* Al3As2Sb (Imm2), (010) surface, 6.3 Å film: DFT-PBE computed bandgap energy 0.00 eV
* zircon-type ZrSiO₄ (110) surface, 7.0 Å thick film: DFT (LDA) computed bandgap energy 4.22 eV [measured: bulk ZrSiO4 (I41/amd): band gap = 7.1 eV (estimate from synchrotron-excited luminescence spectra)]